Simulation summary

| Formula | Symmetry | Theory | Remark | Spin contribution to the Mn magnetic moment [Bohr magnetons] | experimental value |
|---|---|---|---|---|---|
| rock-salt manganous oxide | - | LDA | - | 3.84 | ordered moment = 5 μB (for Mn, neutron diffraction) |
| h-holmium manganite | - | PBE | 4f moments left out | 3.05 | ordered moment = 3.5 μB (hexagonal YMnO3 type, for Mn, neutron diffraction) |
| blythite (Mn5Si3O12) | - | PBE | - | 4.30 | - |
| BaMnO3 (barium manganese trioxide) | P63mc, No. 186 | r2SCAN | - | 2.40 | BaMnO3 (hexagonal, P63/mmc): ordered moment = 3 μB (for Mn, 1.8 K) |
| hexagonal yttrium manganate | P63cm, No. 185 | BEEF-vdW | - | 3.14 | ordered moment = 3 μB (hexagonal ferroelectric, for Mn, neutron diffraction) |
| half-Heusler MnPtSn | - | PBE | - | 3.74 | ordered moment = 3.52 μB (cubic half-Heusler, for Mn, 2 K, powder neutron diffraction) |
| Mn3O4 | I41/amd | revPBE | - | 3.82 | ordered moment = 3.64 μB (hausmannite, for Mn, 4.7 K, octahedral B site) |
| Mn3B4 | Immm, No. 71 | vdW-DF-cx | - | 1.60 | ordered moment = 0.44 μB (orthorhombic, for Mn, 4.2 K, Mn II site) |